| Formula | Space group | System | Method | Remark | Minimum direct band gap Eg (G0W0 on r2SCAN) [eV] | Energy of the minimum direct gap above Eg in r²SCAN-based G₀W₀ [eV] | experiment |
|---|---|---|---|---|---|---|---|
| HgZnBe2Te4 | Pmm2 | start: r²SCAN | G₀W₀@r2SCAN | - | 2.23 | 0.00 | - |
| ZnAl2GeAs4 | I-42m | start: r²SCAN | G₀W₀@r2SCAN | - | 1.95 | 0.19 | - |
| trigonal Li2MgSe2 | No. 164 | start: r²SCAN | G₀W₀@r2SCAN | - | 4.67 | 0.00 | - |
| rhombohedral ZnAl4ON4 | No. 160 | - | G₀W₀@r2SCAN | - | 4.96 | 0.00 | - |
| HgIn2Se2 | P-6m2 | start: r²SCAN | G₀W₀@r2SCAN | - | 1.63 | 0.00 | - |
| triclinic Nd2Zr3O9 | No. 2 | start: r²SCAN | G₀W₀@r2SCAN | 4f levels left out | 5.79 | 0.16 | - |
| Bi4As4O11S | Pc | start: r²SCAN | G₀W₀@r2SCAN | - | 3.81 | 0.09 | - |
| NiAs-type magnesium telluride | No. 194 | start: r²SCAN | G₀W₀@r2SCAN | - | 3.49 | 1.41 | MgTe (F-43m): band gap 3.6 eV |
| monoclinic ordered ZrSe2.5S0.5 | No. 6 | start: r²SCAN | G₀W₀@r2SCAN | - | 1.53 | 0.04 | - |
| orthorhombic Rb2Te2 | No. 55 | start: r²SCAN | G₀W₀@r2SCAN | - | 1.83 | 0.09 | - |
| pyrochlore neodymium tin oxide | - | - | G₀W₀@r2SCAN | 4f levels left out | 4.99 | 0.00 | band gap 3.5 eV (pyrochlore) |